DFT results

HSE06@PBE gives BiSbSe2Te (R3m) (-2% uniaxial strain along [1-100]) (remark: doubtful: the gap is so narrow that the bands may be crossed or inverted) a calculated minimum direct band gap of 0.076 eV. As measured, unstrained BiSbSe2Te (alloy, R-3m) has a band gap of 0.26 eV (5 K, onset of infrared transmittance).

DFT-r2SCAN gives the iridium platinum silicide IrPt3Si4 (Pm) (+1.2% biaxial strain in the (010) plane) a density of states within about 0.2 eV of the Fermi energy of 0.224 states/eV per atom, a total energy per atom referenced to zero strain of 3.841 meV atom⁻¹ and a mean biaxial stress (tension positive) of 3.506 GPa.

PET-OMat-S (machine-learned potential) gives SnSi3O8 (C2/m) (-3% biaxial strain in the (010) plane) a total energy per atom referenced to zero strain of 22.47 meV atom⁻¹ and a mean biaxial stress (tension positive) of -14.06 GPa.

rev-vdW-DF2 gives BiFeO3 (P4mm) (+4.5% biaxial strain in the (001) plane) a V/N of 13.3 Å³/atom. When unstrained BiFeO3 (R3c) is measured, the volume is 12.48 Å³/atom (diffraction).

DFT-PBEsol predicts that GeSi3 (P-4m2) has an elastic constant C33 of 141.6 GPa and an elastic constant C44 of 70.01 GPa.

DFT-PBEsol gives alumotantite (AlTaO4) a lowest zone-centre optic mode frequency (negative when imaginary) of 87.16 cm⁻¹.

DFT-PBEsol predicts that the lithium tungsten oxide Li4WO4 (I4/m) (-1% uniaxial strain along [100]) has a unit-cell edge length c of 3.240 Å, a density of 4.933 g/cc, an average nearest-neighbor distance ⟨d_NN⟩ of 1.906 Å, a shortest Li nearest-neighbour distance of 1.901 Å and a longest Li bond length in the first coordination shell of 2.048 Å.

GFN1-xTB (tight binding) predicts that a two-dimensional (2D) nanosheet of zirconium sulfide ZrS2 (-1.5% uniaxial strain along a shortest lattice vector) (remark: without LO-TO splitting) has a highest phonon wavenumber at q = 0 (without LO–TO splitting) of 288 cm⁻¹.

PET-MAD-S 1.6+D3(BJ) (machine-learned potential) gives TiSn3S7Se (P3m1) a V/N of 22.5 Å³/atom.

PBE+D3(BJ) predicts that the sodium aluminum oxide NaAlO2 (R3m) (at 4.5 GPa) has a conduction-band effective mass of 0.42 mₑ.

HSE06@PBE predicts that Al4Te2SeS (P3) has a calculated E_g of 1.48 eV.

PBE+D3 gives SnSSe (P2/m) a lowest zone-centre optic mode frequency (negative when imaginary) of 65.11 cm⁻¹.

DFT-PBEsol predicts that vacancy-ordered double perovskite Cs2WCl6 has a density of states within about 0.2 eV of the Fermi energy of 1.295 states/eV per atom.

DFT-PBEsol gives Cd4GeSiO8 (I-4) a calculated E_g of 1.36 eV.

DFT-PBE predicts that In3GaAs2Sb2 (P-4m2) has a lowest zone-centre optic mode frequency (negative when imaginary) of 41.20 cm⁻¹.

MACE-MPA-0 (machine-learned potential) gives the strontium calcium cadmium antimonide SrCaCd4Sb4 (P-3m1) (+1% biaxial strain in the (0001) plane) a total energy per atom referenced to zero strain of 1.462 meV atom⁻¹ and a mean biaxial stress (tension positive) of 0.761 GPa.

SevenNet-0 (machine-learned potential) gives the copper bismuth selenide CuBiSe2 (R-3m) a V/N of 22.8 Å³/atom.

PET-OMat-S (machine-learned potential) gives the ruthenium nickel germanide RuNiGe (P6_3/mmc) a V/N of 13.2 Å³/atom.

DFT-PBE gives B1 BaO an isotropic Poisson ratio (VRH) of 0.283, a speed of sound (longitudinal, polycrystalline) of 4.452 km/s, a speed of sound (shear waves, polycrystal) of 2.448 km/s and a θ_D from elastic constants of 291.9 K. In experiments on it, the Poisson's ratio is 0.256 (rock salt, single crystal, 298 K, Hill average from single-crystal constants, ultrasonic pulse), the longitudinal speed of sound is 4.489 km/s (rock salt, 280 K, adiabatic, Hill average of single-crystal constants, ultrasonic pulse), the transverse speed of sound is 2.436 km/s (rock salt, single crystal, 298 K, Hill average from single-crystal constants, ultrasonic pulse) and the Debye temperature is 370 K (rock salt, calorimetric, from very high temperature heat capacity).

DFT (LDA) predicts that HfGe2SiO8 (Pm) (-0.8% biaxial strain in the (001) plane) has a calculated E_g of 1.80 eV.

PET-OMat-S (machine-learned potential) predicts that TaTiW5Mo intermetallic (R3m) (remark: without LO-TO splitting) has a highest phonon wavenumber at q = 0 (without LO–TO splitting) of 273 cm⁻¹.

DFT-PBE predicts that In2Ga3As5 (R3m) (+3% biaxial strain in the (0001) plane) (remark: doubtful: the gap is so narrow that the bands may be crossed or inverted) has a calculated minimum direct band gap of 0.126 eV. In the lab, Ga0.6In0.4As (alloy, F-43m) shows a band gap of 0.9 eV (polycrystal, direct, n-type, extrapolated to 0 K, optical absorption).

DFT-PBE gives the ruthenium cobalt nickel silicide RuCoNiSi6 (P3m1) (+2% biaxial strain in the (0001) plane) a calculated E_g of 0.00 eV.

DFT-PBE gives the yttrium lutetium aluminum oxide YLuAl2O6 (P-3m1) (-0.8% biaxial strain in the (0001) plane) a hole effective mass (harmonic mean over directions) of 1.206 mₑ, a total energy per atom referenced to zero strain of 1.237 meV atom⁻¹ and a mean biaxial stress (tension positive) of -1.911 GPa.